Calculated properties

Zr4TaNbW2C8 (P-1) / SevenNet-l3i5 (machine-learned potential) / bulk modulus K 280 GPa
MgZn3O4 (Cm) / HSE06@PBE / calculated band gap 3.13 eV [observed: Mg0.25Zn0.75O (alloy, wurtzite, P63mc): band gap = 3.8 eV (film, 300 K, optical absorption)]